First-principles data

| crystal | symmetry | system | lab value | theory | V/N [A^3/atom] |
|---|---|---|---|---|---|
| Nb2WMo2 | I4/mmm | - | - | PET-OMat-S (machine-learned potential) | 16.8 |
| GaB₅N₄P₂ | Amm2, no. 38 | pressure: 4.5 GPa | - | GFN1-xTB (tight binding) | 10.5 |
| BaTiV₂O₈ | I4̄m2, no. 119 | - | - | DFT (LDA) | 13.0 |
| CuAl5 | P-3m1 | -1.5% uniaxial strain along [0001] | - | DFT-PBEsol | 15.2 |
| WAlN2 | P3m1 | +1.2% biaxial strain in the (0001) plane | - | DFT-PBEsol | 11.2 |
| VGe₂Sb | R3m, no. 160 | +3.6% isotropic strain within the (0001) plane | - | DFT-PBE | 21.5 |
| In₃AlP₃As | P3m1, no. 156 | +1.5% [0001] uniaxial strain | - | PET-OMat-S (machine-learned potential) | 25.9 |
| Ge₂Si₅C₅ | Cm, no. 8 | - | - | rVV10 | 16.0 |
| Au | Fm-3m | - | volume = 16.96 Å³/atom (diffraction) | DFT (r2SCAN) | 17.6 |
| Mg₃PCl₃ | Pm3̄m, no. 221 | - | - | DFT-PBEsol | 19.9 |
| HfTiNb₂N₄ | P2/m, no. 10 | +0.5% [001] uniaxial strain | - | PET-OMat-S (machine-learned potential) | 10.9 |
| LiV₂O₄ | Fd3̄m, no. 227 | - | volume = 10.00 Å³/atom (295 K, diffraction) | MACE-MPA-0 (machine-learned potential) | 11.0 |
| cubic SrZrO3 | Pm-3m | at 5 GPa, started as Pmmm | SrZrO3 (Pnma) at ambient pressure: volume = 13.79 Å³/atom (diffraction) | DFT-PBE | 14.0 |
| cubic indium(III) phosphide | F4̄3m, no. 216 | +2% isotropic strain within the (001) plane | unstrained InP (F-43m): volume = 25.27 Å³/atom (diffraction) | GFN1-xTB (tight binding) | 27.1 |
| ordered Cd₀.₅Zn₀.₅Te | R3m, no. 160 | - | - | Stillinger-Weber (force field) | 31.0 |
| PbSiGe2 | P3m1 | - | - | DFT (r2SCAN) | 26.2 |
| Y2O3 | P42/mcm | - | Y2O3 (Ia-3): volume = 14.87 Å³/atom (diffraction) | DFT (r2SCAN) | 16.0 |
| GeSSe | P3m1, no. 156 | - | - | DFT (LDA) | 20.0 |
| CsRbSn₂Br₆ | P4/mmm, no. 123 | - | - | DFT (LDA) | 37.2 |
| K₃GaS₃ | P2₁/c, no. 14 | - | - | DFT-PBE | 29.0 |
| CdGa₂SnO₆ | P3̄m1, no. 164 | - | - | PBE+D3(BJ) | 12.4 |
| ordered GaTe₀.₅S₀.₅ | P4/mmm, no. 123 | - | - | MACE-MPA-0 (machine-learned potential) | 22.2 |
| Fe₃Co₂Ni₇ | P4̄m2, no. 115 | +1.2% isotropic strain within the (001) plane | - | MEAM (force field) | 11.4 |
| Bi₂ScAlO₆ | P4/mmm, no. 123 | - | - | PBEsol+U | 11.7 |